DFT results

| formula | space group | case | functional | remark | result | lab value |
|---|---|---|---|---|---|---|
| stannic fluoride | I4/mmm | r2SCAN+rVV10 optimized structure | AFQMC | - | cohesive energy 3.93 eV per atom | cohesive energy = 3.69 eV per atom (heats of formation) |
| magnetite (triiron tetraoxide) | Fd-3m | - | r2SCAN+D4 | without LO-TO splitting | top optical phonon 650 cm⁻¹ | highest zone-centre phonon = 667 cm⁻¹ (magnetite (inverse spinel), micro-Raman) |
| gamma′-Fe4N | Pm-3m | - | PBE+D3 | - | volume 10.6 Å³ per atom | Fe4N (P-43m): volume = 10.89 Å³/atom (diffraction) |
| BiSbTeSe2 | R3m | - | B3LYP | it relaxed far from the starting structure | volume 45.5 Å³ per atom | - |
| hexagonal Sc3In | - | - | SCAN | - | spin moment of Sc 0.41 μB | ordered moment = 0.066 μB (for Sc, magnetisation) |
| thallium vanadium sulfide | I-43m | - | AM05 | - | volume 26.6 Å³ per atom | volume = 26.41 Å³/atom (diffraction) |
| galenobismutite (PbBi2S4) | - | - | r2SCAN0 | it relaxed far from the starting structure | energy of formation -0.46 eV per atom | - |
| CaF2 | Fm-3m | - | r2SCANh | - | highest phonon at Γ with LO-TO splitting 480 cm⁻¹; LO phonon at Γ 480 cm⁻¹ | zone-centre LO phonon = 479 cm⁻¹ |